When ZnSeF (No. 5) is calculated with DFT-PBEsol, the average volume per atom is 20.8 Å3/atom.
We ran SevenNet-l3i5 (machine-learned potential) on delafossite PdCoO2 (R-3m) (at 2.5 GPa) and found that its average volume per atom is 11.3 Å3/atom.
When Y₂ZrN₃ (No. 164) (at 12 GPa) is calculated with DFT (LDA), the average volume per atom is 12.4 Å3/atom.
When ZnGe (No. 12) is calculated with DFT-r2SCAN (remark: doubtful: it relaxed to a cell whose proportions differ from the given one's by over 8%), the average volume per atom is 19.3 Å3/atom.
We ran r2SCAN+SOC on In₂AgZn (No. 99) and found that its average volume per atom is 20.6 Å3/atom.
We ran TM on ScLaAl₂Si₂ (No. 164) and found that its average volume per atom is 19.7 Å3/atom.
When LaAuSb₂ (No. 129) is calculated with r2SCAN+rVV10, the average volume per atom is 26.1 Å3/atom. When it is measured, the volume is 25.66 Å³/atom (diffraction).
We ran SCAN+rVV10 on Ba₂SrWO₆ (No. 225) and found that its average volume per atom is 15.9 Å3/atom.
We ran MACE-MPA-0 (machine-learned potential) on SrMg₂Si₂O₇ (No. 44) and found that its average volume per atom is 11.3 Å3/atom.
We ran optB86b-vdW on CdCN₂ (No. 166) and found that its average volume per atom is 13.3 Å3/atom. Experiment gives it a volume of 13.10 Å³/atom (diffraction).
When In3Al5P6Sb2 (R3m) is calculated with DFT-PBEsol, the average volume per atom is 24.2 Å3/atom.
When Mg₄Zn₄S₅Se₃ (No. 156) is calculated with DFT-r2SCAN, the average volume per atom is 22.3 Å3/atom.
We ran PET-OMat-S (machine-learned potential) on ScInN2 (C2/m) and found that its average volume per atom is 12.3 Å3/atom.
We ran HSEsol on CaCo₂Si₂ (No. 139) and found that its average volume per atom is 14.3 Å3/atom.
We ran DFT-PBEsol on CdHg₂ZnS₄ (No. 156) and found that its average volume per atom is 23.6 Å3/atom.
We ran BLYP on BaYF₅ (No. 123) (-0.75% biaxial strain in the (001) plane) and found that its average volume per atom is 15.1 Å3/atom.
We ran WC on RbSnInBr₆ (No. 149) and found that its average volume per atom is 39.2 Å3/atom.
We ran MACE-MPA-0 (machine-learned potential) on Sr2TiNbO6 (I4/m) (+1% uniaxial strain along [110]) and found that its average volume per atom is 13.0 Å3/atom.
When CsCuGe2 (P42/mmc) is calculated with DFT-PBEsol (remark: doubtful: it relaxed to a cell whose proportions differ from the given one's by over 8%), the average volume per atom is 47.0 Å3/atom.
When Ca2MoO5 (C2) is calculated with HSEsol, the average volume per atom is 14.6 Å3/atom.
We ran DFT-r2SCAN on Ga₃GeCN₃ (No. 6) and found that its average volume per atom is 11.5 Å3/atom.
When ScInN (R-3m) is calculated with DFT-HSE06, the average volume per atom is 19.9 Å3/atom.
When SrO₂ (No. 15) (-0.75% biaxial strain in the (001) plane) is calculated with PET-OMat-S (machine-learned potential), the average volume per atom is 15.5 Å3/atom. Measurements on unstrained SrO2 (I4/mmm) find a volume of 13.76 Å³/atom (diffraction).
We ran AM05 on IrRh₃ (No. 47) and found that its average volume per atom is 13.5 Å3/atom.